First-principles data

O2Zr (space group P-3m1, no. 164) | HSE06 | theoretical least direct gap: 6.05 eV | theoretical band gap with spin-orbit coupling: 5.53 eV [experimental value: O2Zr (monoclinic, P21/c): smallest direct gap 5.3 eV (electron energy loss spectroscopy); O2Zr (phase not stated): band gap 5.8 eV (indirect)]